Within MACE-MPA-0+D3(BJ) (machine-learned potential), monoclinic Ga2O3 (+2.4% biaxial strain in the (001) plane) is found to have a volume of 11.1 Å³/atom. Measurements on unstrained Ga2O3 (C2/m) find a volume of 10.44 Å³/atom (273 K, diffraction).